Crystal; Space group; Case; Theory; Result; measured
Hf2ZrSe5Te; Cm; +1.5% biaxial strain in the (100) plane; PBE+D3(BJ); "lattice parameter a 13.89 Å; lattice parameter b 3.800 Å; c-axis lattice parameter 9.121 Å; ρ 6.998 g/cc; avg. NN distance r_NN 2.683 Å; shortest center-to-vertex distance in the Se coordination polyhedron 2.641 Å"; -
Sr2ZrPbS6; #164; at 4.5 GPa; DFT (PBEsol); "lattice parameter a 6.557 Å; c-axis lattice parameter 5.906 Å; ρ 5.029 g/cc; avg. NN distance r_NN 2.698 Å; mean distance between the lead site and the 6 closest atoms 2.591 Å"; -
In3AlB2P6; Cm; at 2.5 GPa; r2SCAN meta-GGA; "lattice parameter a 14.33 Å; lattice parameter b 3.705 Å; c-axis lattice parameter 8.952 Å; ρ 4.209 g/cc; avg. NN distance r_NN 2.168 Å; average first-shell bond length around the P site 2.095 Å"; -
Al3GaN4; #221; at 6 GPa; DFT (PBEsol); "lattice parameter a 4.065 Å; ρ 5.112 g/cc; avg. NN distance r_NN 2.032 Å; shortest center-to-vertex distance in the N coordination polyhedron 2.032 Å; longest N bond length in the first coordination shell 2.032 Å; relative change in volume ΔV/V_0 -2.207 %"; -
Hf2ZrTiO8; I-42m; +2% uniaxial strain along [110]; r2SCAN meta-GGA; "lattice parameter a 5.009 Å; c-axis lattice parameter 10.42 Å; ρ 7.936 g/cc; avg. NN distance r_NN 1.970 Å; shortest center-to-vertex distance in the Ti coordination polyhedron 1.843 Å; longest Ti bond length in the first coordination shell 1.882 Å"; -
MgAg5Cd4; #123; ε_biax = -2% in the (110) plane; r2SCAN meta-GGA; "lattice parameter a 3.384 Å; c-axis lattice parameter 15.83 Å; ρ 9.286 g/cc; avg. NN distance r_NN 2.827 Å; shortest center-to-vertex distance in the Cd coordination polyhedron 2.838 Å; longest Cd bond length in the first coordination shell 3.384 Å"; -
CdZn2S3; P3m1; -2.4% biaxial strain in the (0001) plane; DFT (PBE); "lattice parameter a 3.857 Å; c-axis lattice parameter 9.942 Å; ρ 4.399 g/cc; avg. NN distance r_NN 2.372 Å; shortest center-to-vertex distance in the S coordination polyhedron 2.337 Å; longest S bond length in the first coordination shell 2.541 Å"; -
Ti3Mo2N5; #166; -; DFT (PBEsol); "lattice parameter a 2.974 Å; c-axis lattice parameter 37.24 Å; ρ 7.082 g/cc; avg. NN distance r_NN 2.102 Å"; -
MoReS4; #160; at 1.5 GPa; PBE+D3(BJ); "lattice parameter a 3.131 Å; c-axis lattice parameter 35.18 Å; ρ 6.845 g/cc; avg. NN distance r_NN 2.393 Å"; -
Zr3Al3C5; #194; uniaxial [0001] strain of +3%; DFT (PBEsol); "lattice parameter a 3.317 Å; c-axis lattice parameter 28.28 Å; ρ 5.109 g/cc; avg. NN distance r_NN 2.146 Å; shortest center-to-vertex distance in the Zr coordination polyhedron 2.301 Å; longest Zr bond length in the first coordination shell 2.484 Å"; unstrained Zr3Al3C5 (P63/mmc): a = 3.347, c = 27.642 Å (powder, X-ray diffraction), density 5.02 g/cm³ (ceramic)
rutile TiO2; -; at 2.5 GPa; DFT (PBE); "lattice parameter a 4.624 Å; c-axis lattice parameter 2.961 Å; ρ 4.189 g/cc; avg. NN distance r_NN 1.956 Å; shortest center-to-vertex distance in the O coordination polyhedron 1.956 Å; longest O bond length in the first coordination shell 1.991 Å"; TiO2 (rutile, P42/mnm) at ambient pressure: a = 4.58 Å, density 4.25 g/cm³
TiNbAl6; #65; uniaxial [100] strain of -1%; DFT (PBE); "lattice parameter a 5.386 Å; lattice parameter b 8.660 Å; c-axis lattice parameter 5.443 Å; ρ 3.960 g/cc; avg. NN distance r_NN 2.693 Å; shortest center-to-vertex distance in the Nb coordination polyhedron 2.693 Å"; -
Au5Ag2; R-3m; +0.75% biaxial strain in the (0001) plane; DFT (PBE); "lattice parameter a 2.940 Å; c-axis lattice parameter 50.50 Å; ρ 15.82 g/cc; avg. NN distance r_NN 2.931 Å; shortest center-to-vertex distance in the Au coordination polyhedron 2.924 Å; longest Au bond length in the first coordination shell 2.963 Å"; -
cubic perovskite PbSnO3; Pm-3m; -; DFT (PBE); lattice parameter a 4.126 Å; -
Sc2InAl3N6; #8; ε_biax = -4.5% in the (001) plane; r2SCAN meta-GGA; "lattice parameter a 9.655 Å; lattice parameter b 2.910 Å; c-axis lattice parameter 9.501 Å; ρ 5.114 g/cc; avg. NN distance r_NN 2.012 Å; shortest center-to-vertex distance in the N coordination polyhedron 1.950 Å"; -
Rb3VO3; #14; -; PBE+U; "lattice parameter a 7.082 Å; lattice parameter b 11.86 Å; c-axis lattice parameter 7.347 Å; cell angle beta (conventional cell) 99.90 deg"; -